Simulation summary

SnSrTi2O6 (tin strontium titanium oxide) (space group Amm2, no. 38)
functional: MACE-MPA-0 (machine-learned potential)
lowest optical phonon at the zone centre (negative if imaginary): -59.59 cm⁻¹

rock-salt LuSe (space group Fm-3m)
functional: r²SCAN
density of states within about 0.2 eV of the Fermi level: 0.452 states/eV per atom
mean Fermi velocity: 9.065 10⁵ m/s

Sn5Si3 (space group P-43m)
functional: GGA-PBE
shear modulus (Hill average): 30.30 GPa
Young's modulus (Hill average): 75.41 GPa
elastic constant C11: 78.81 GPa
elastic constant C12: 34.33 GPa
elastic constant C44: 37.28 GPa
Poisson's ratio (Hill average): 0.244

Y3AlO6 (space group R3), -0.8% biaxial strain in the (0001) plane
functional: GGA-PBEsol
energy relative to the unstrained cell: 1.832 meV/atom
mean in-plane stress, positive in tension: -2.769 GPa

Ga5N2As3 (space group I-4m2, no. 119)
functional: PET-MAD-S 1.6 (machine-learned potential)
volume: 17.6 Å³ per atom

sphalerite-type cadmium selenide, +3% uniaxial strain along [001]
functional: PET-OMat-S (machine-learned potential)
volume: 30.1 Å³ per atom
measured: unstrained CdSe (P63mc): volume = 28.05 Å³/atom (diffraction)

PbSi5 (space group C2/m), +1% biaxial strain in the (010) plane
functional: PET-OMat-S (machine-learned potential)
volume: 23.6 Å³ per atom

SnNCl (space group P3m1, no. 156)
functional: GW (G0W0@PBE)
calculated band gap: 1.75 eV